Na₂Ga₂Se₃ in C2/m, Cl substituting for Se (Cl_{Se}) (site 1 of 2), sublattice concentration 1/12; GGA-PBE; cell parameter a 7.013 Å; b lattice parameter 12.19 Å; unit-cell edge length c 8.653 Å; average distance from the dopant site to its 2 nearest neighbors 2.615 Å; volume change per atom 1.384 %
Nb₂MoN₃ in P6̄m2, B substituting for N (B_{N}) (next to 3 Mo and 3 Nb), sublattice concentration 1/12; LAK (remark: doubtful: it includes the strain energy of another functional's geometry); substitutional energy 0.11 eV
(112̄0)-oriented Sc₂OSSe surface in P6₃mc, 5.3 Å thick layer; DFT-LDA; EA 3.82 eV
(110)-oriented Sc₃In₂N₅ surface in I4/mmm, 6.8 Å thick layer; vdW-DF-C09; EA 3.27 eV
Nb3CN2 in C2/m, (100) surface, 9.4 Å film; GGA-PBEsol; density of states within about 0.2 eV of the Fermi energy 0.477 states/eV per atom
ScInSi₂O₇ in C2; GGA-PBEsol; theoretical largest eigenvalue gap in the neighborhood of the Fermi level 3.587 eV; theoretical HOMO-LUMO energy gap ΔEHL 3.587 eV
HgZnS2 in R3m, (11-20) surface, 5.9 Å film; GGA-PBE; EA 3.86 eV
FeCo2Si in Fm-3m, (110) surface, 5.9 Å film; GGA-PBEsol; γ_surf 2.25 J/m²
Sc₃Al₂GaN₆ in R3, neutral missing N atom (v_{N}) (site 2 of 4), 24-atom supercell; AM05 (remark: doubtful: the moment doesn't fit the electron count, so bands are partly filled on this k-mesh); net spin magnetisation per cell 0.878 μ_B; maximum spin magnetic moment on a single atom 0.131 μ_B
CsK3Cl4 in Im-3m; DFT-LDA; static dielectric constant κ 8.9
GeSb₂Te₄ in R3m; rev-vdW-DF2; cell parameter a 4.282 Å; unit-cell edge length c 41.22 Å
(100)-oriented Sr₄PdPb surface in Pmn2₁, 5.3 Å thick layer; GGA-PBE; γ_surf 0.32 J/m²
(101)-oriented tetragonal Pt₂Si surface, 6.6 Å thick layer; GGA-PBEsol; γ_surf 1.49 J/m²
Co₃NiSi₈ in I4/mmm; DFT-LDA; density of states within about 0.4 eV of the Fermi energy 0.256 states/eV per atom
Co2PtPdSi4 in Pm; GGA-PBEsol; cell parameter a 5.245 Å; b lattice parameter 3.390 Å; unit-cell edge length c 5.860 Å
(0001)-oriented α-quartz GeO₂ surface, 5.7 Å thick layer; MACE-MPA-0 (machine-learned potential); γ_surf 1.52 J/m²
TeSe₂ in P1; r²SCAN (remark: doubtful: it includes the strain energy of another functional's geometry); enthalpy of mixing ΔH_mix with respect to pure P3121 tellurium and P3121 selenium -10.42 meV/atom
In2SeS in P63mc, Cd substituting for In (next to 1 In and 3 Se), 1 in 16; PBE+D3 (remark: doubtful); net spin magnetisation per cell 0.002 μ_B; maximum spin magnetic moment on a single atom 0.000 μ_B
SrAgSeF in P4/nmm; GGA-PBE; cell parameter a 4.202 Å; unit-cell edge length c 9.366 Å [expt.: a = 4.165 Å]
BaSrHfTiO₆ in F4̄3m; GGA-PBE; heat of formation -3.19 eV per atom
(112̄0)-oriented InGaN₂ surface in P3m1, 8.4 Å thick layer; PET-MAD-S 1.6 (machine-learned potential); γ_surf 1.41 J/m²
InGaO₂ in R3m, 2D sheet, layer count 1; DFT-LDA (remark: doubtful); IP 6.72 eV
LaNi2Ge2 in I4/mmm; PET-OMat-S (machine-learned potential); atomic volume 17.5 Å3/atom
ZrTi3Li4 in I4mm; PET-OMat-S (machine-learned potential); heat of formation 0.10 eV per atom